First-principles data

| crystal | space group | system | theory | calculated band gap [eV] | experimental value |
|---|---|---|---|---|---|
| CuO | - | free-standing 2D crystal | MS2 | 0.0 | - |
| rhombohedral Sb | #166 | under biaxial strain of -1% in the (0001) plane | GGA-PBE | 0.0 | unstrained Sb (amorphous): band gap = 0.1 eV |
| PdCo$_{2}$Ni | #25 | - | GGA-PBEsol | 0.0 | - |
| Ge$_{2}$ZrTiO$_{6}$ | #99 | - | r2SCAN meta-GGA | 1.9 | - |
| Ta$_{2}$VOs | #225 | - | GGA-PBE | 0.0 | - |
| A15 V$_{3}$As | #223 | +1.5% (110) biaxial strain, out-of-plane dimension fixed | B3LYP | 0.0 | unstrained V3As (A15, Pm-3n): band gap = 0 eV (a metal, no gap) |
| MgZn$_{5}$O$_{6}$ | #157 | - | optB88-vdW | 1.1 | - |
| SrV$_{2}$C$_{2}$ | #99 | FM spin arrangement | GGA-PBE | 0.0 | - |
| Na$_{3}$TaNb$_{2}$O$_{9}$ | #65 | - | GGA-PBEsol | 1.8 | - |
| 2H delafossite AgAlO$_{2}$ | - | +1.5% (0001) biaxial strain, out-of-plane dimension fixed | HSE06@PBE | 2.8 | AgAlO2 (Pna21): optical gap = 2.8 eV (give or take 0.1, at an unstated temperature, by diffuse reflectance, on a powder) |
| WMoS4 | P-6m2 | -3% biaxial strain in the (0001) plane | PBE0@PBE | 2.0 | unstrained WMoS4 (alloy, P63/mmc): band gap = 1.4 eV (photoluminescence at ambient conditions) |
| CuGaCl$_{4}$ | #10 | - | HSEsol | 2.3 | - |
| GeCrTe$_{3}$ | - | free-standing 2D crystal, biaxial in-plane strain ε = +0.8% | rSCAN | 0.6 | - |
| GeSi$_{3}$C$_{3}$Sn | #156 | under biaxial strain of +2% in the (0001) plane | r2SCAN meta-GGA | 0.0 | - |
| SrAs$_{2}$O$_{6}$ | #162 | - | GW (G0W0@PBE) | 6.2 | - |
| SbSeS | C2/m | at 1.5 GPa | PBE+D3(BJ) | 0.5 | - |
| WCrO$_{6}$ | - | free-standing 2D crystal | HSE06 hybrid DFT | 2.1 | - |
| In$_{2}$AlP$_{2}$As | #156 | - | DFT-LDA | 0.4 | - |
| ScZn$_{2}$Te$_{3}$H | #187 | - | HSE06 hybrid DFT | 0.0 | - |
| Mn$_{2}$Co$_{4}$SiSb | #166 | - | DFT-LDA | 0.0 | - |
| Ca$_{4}$Ag$_{2}$PbBi | #166 | - | GGA-PBEsol | 0.0 | - |
| SnSi5C6 | P3m1 | +2.4% uniaxial strain along [0001] | PBE0@PBE | 2.2 | - |
| InAlO$_{3}$ | #146 | - | HSE06@PBE | 4.3 | - |
| PbBi$_{2}$HfO$_{6}$ | #155 | at a pressure of 6 GPa | HSE06 hybrid DFT | 1.6 | - |